Q: What does r2SCAN give for Sc4AlSnN2 in P-6m2?
A: The σ_abs/V for a small spherical nanoparticle in water at λ = 400–700 nm is 20 μm²/μm³ and the σ_abs/V for a small spherical nanoparticle in water at λ = 700–1350 nm is 5.4 μm²/μm³.

Q: What does r2SCAN give for SrNiRhAs2 in P4/nmm?
A: The bare intraband plasma frequency ħω_p is 3.64 eV, the smallest principal Drude plasma energy ħω_p is 2.57 eV, the first (lowest) plasmon energy is 15.63 eV, the localised surface plasmon Q factor (−ε1/ε2) for 633 nm light is 0.28, the solar-weighted absorptance of an optically thick sample is 45 % and the T_vis of a 10 nm film is 37 %.

Q: What does r2SCAN give for LaNiSn in Pnma?
A: The σ_abs/V for a small spherical nanoparticle in water at λ = 400–700 nm is 13 μm²/μm³ and the σ_abs/V for a small spherical nanoparticle in water at λ = 700–1350 nm is 6.0 μm²/μm³.

Q: What does r2SCAN give for CaB3O4(OH)3 in P2_1/c?
A: The stiffness coefficient c46 is -3.7 GPa.

Q: What does r2SCAN+rVV10 give for BaMoO4Cl in C2/m?
A: The average volume per atom is 18.9 Å³ per atom.

Q: What does r2SCAN give for YTi2Pt2 in I4/mmm?
A: The mean Bader atomic volume of yttrium is 16.6 Å^3, the mean Bader atomic volume of titanium is 10.9 Å^3 and the mean Bader atomic volume of platinum is 30.3 Å^3.

When CsHoCdTe3 (Cmcm) is measured, the volume is 36.72 Å³/atom (293 K, diffraction).
Q: What does r2SCAN+rVV10 give for CsHoCdTe3 in Cmcm?
A: The average volume per atom is 36.6 Å³ per atom.

Task: estimate the r2SCAN result for Hf3NiPt2Zn3 in P-62m.
Answer: number of 3d electrons per zinc atom in filled states 9.9 and centroid of the occupied Zn 3d PDOS (EF = 0) -7.29 eV

Task: estimate the r2SCAN+U result for Li2NiO2 in P-3m1.
Answer: bulk/shear modulus ratio 1.55, longitudinal elastic wave velocity (vl) 7.58 km/s, transverse speed of sound 4.47 km/s, average sound speed v_avg 4.95 km/s, Debye temp. 728 K and minimum lattice contribution to the thermal conductivity 2.2 W/mK

Task: estimate the r2SCAN result for Pt3AuSb8 in R-3.
Answer: NN Pt–Sb separation 2.69 Å and NN Au–Sb separation 2.78 Å

Experiment gives Pt (Fm-3m) a volume of 15.08 Å³/atom (diffraction).
Q: What does r2SCAN give for Pt (platinum) in P6_3/mmc?
A: The average volume per atom is 15.3 Å³ per atom.

Experimentally, WSb2O6 (tungstibite, P21212) has a refractive index of 2.58 (single crystal, at 589 nm, greatest principal value).
Q: What does r2SCAN shifted to the HSE06 gap give for WSb2O6 in P2_1?
A: The long-wavelength limit of the optical refractive index n∞ is 2.31, the clamped-ion dielectric permittivity ε(∞) is 5.32, the RI at 589 nm is 2.42, the Δn(λ → ∞) is 0.217, the birefringence at a wavelength of 589 nm is 0.280 and the direct absorption onset at α = 1 μm⁻¹ is 3.25 eV.